With PBE, we obtain for NbWTe4 [P-6m2] a density of states within about 0.2 eV of the Fermi energy of 0.538 states/eV per atom.

Calculations on orthorhombic Nb$_2$CuAl [Pmmm] ((001) biaxial strain, ε = +2%) with PBEsol (remark: doubtful) yield an E(ε) − E(0) of 8.550 meV/atom.

With r2SCAN, we obtain for rhombohedral TiNbRu$_4$Al$_2$ [R$\bar{3}$m] a computed band gap of 0.0 eV.

Calculations on rhombohedral Bi with r2SCAN (remark: doubtful) yield a density of states within about 0.2 eV of the Fermi energy of 0.042 states/eV per atom.

With PET-MAD-S 1.6 (machine-learned potential), we obtain for orthorhombic Al$_2$NAs [Pmn2$_1$] (uniaxially strained by +2% along [100]) a V/N of 16 Å3/atom.

With r²SCAN+rVV10, we obtain for hexagonal V$_2$SiN$_2$S$_2$ [P$\bar{6}$m2] (ε$_{biax}$ = -2.4% in the (0001) plane, all other strains zero) an E(ε) − E(0) of 24.92 meV/atom and a mean biaxial stress (tension positive) of -15.16 GPa.

With HSE06@PBE, we obtain for BiTaCl8 [P2] a computed E$_g$^dir of 3.487 eV.

With r2SCAN, we obtain for monoclinic La$_2$Lu$_2$N$_3$F$_3$ [Pm] (ε$_{biax}$ = +2% in the (001) plane, all other strains zero) a conduction-band effective mass of 0.77 m_0.

Calculations on rhombohedral GeS [R3m] (uniaxially strained by +2% along [0001]) with PBE yield a computed E$_g$^dir of 0.537 eV. When unstrained GeS (Pnma) is measured, the smallest direct gap is 1.59 eV (single crystal, 295 K, photoreflectance).

Calculations on tetragonal YPt$_2$InP [P4/nmm] with r2SCAN yield a V/N of 20 Å3/atom.

Calculations on Mo2Co [Fm-3m] with MACE-MPA-0 (machine-learned potential) (remark: not the ground state) yield a V/N of 15 Å3/atom.

With PBE+D3(BJ), we obtain for hexagonal SnO$_2$ [P6$_3$mc] ((0001) biaxial strain, ε = +1.5%) (remark: doubtful) a static dielectric constant of 10. When unstrained SnO2 (P42/mnm) is measured, the static permittivity is 12.6.

Calculations on LaZrCoAu [Amm2] with PW91 yield a V/N of 22 Å3/atom.

With PBE, we obtain for tetragonal Zn$_2$SSe [P$\bar{4}$m2] (uniaxially strained by +1.2% along [001]) an a of 3.938 Å, a c of 5.655 Å, a density ρ of 4.578 g/cm3, an average nearest-neighbour interatomic distance of 2.403 Å, a shortest Se–neighbor distance in the first coordination shell of 2.467 Å and a maximum first-shell Se–neighbour separation r$_{max}$ of 2.467 Å.

With PBE+D3(BJ), we obtain for a sheet of Mo3SnTe8 (+1.2% biaxial strain in its plane) a computed band gap of 0.0 eV.

With PBE, we obtain for MnP-type NiSi [Pnma] (+2.4% uniaxial strain along [001], other dimensions held) a computed band gap of 0.0 eV. In the lab, unstrained NiSi (Pnma) shows a band gap of 0 eV (a metal, no gap).

Calculations on tetragonal Li$_3$Zn [I4/mmm] with PBE yield a ΔH$_f$ of -0.1 eV per atom.

With AM05, we obtain for trigonal FeCoPd [P3m1] (uniaxially strained by -1% along [0001]) a density of states within about 0.2 eV of the Fermi energy of 1.188 states/eV per atom, a mean magnitude of the group velocity on the Fermi surface of 2.380 10⁵ m/s, a spin polarisation near the Fermi level of -71.28 % and a maximum spin magnetic moment on a single atom of 2.697 μB.

Calculations on monoclinic Ge$_3$Si$_3$N$_8$ [C2] (+4.5% [010]/[001] shear strain) with PBE yield a computed E$_g$^dir of 3.151 eV.

Calculations on orthorhombic TeMoO$_6$ [Pmm2] with r2SCAN (remark: doubtful: it includes the strain energy of another functional's geometry) yield a ΔH$_f$ of -1.5 eV per atom.

With PBE, we obtain for Pb2SbTaO6 [Pmm2] an orientationally averaged effective hole mass (harmonic average) of 1.176 m_0.

With MACE-MPA-0 (machine-learned potential), we obtain for rhombohedral Fe$_6$TeSe$_5$ [R32] (remark: doubtful: it relaxed to a cell whose proportions differ from the given one's by over 8%) an incompressibility of 49 GPa.

With PBE, we obtain for monoclinic H$_2$CdGeO$_4$ [Pm] a conduction-band effective mass of 0.26 m_0.

Calculations on GaAlNP [P3m1] with PBEsol (remark: without LO-TO splitting) yield an ω$_{max}$(Γ) of 543 cm^-1.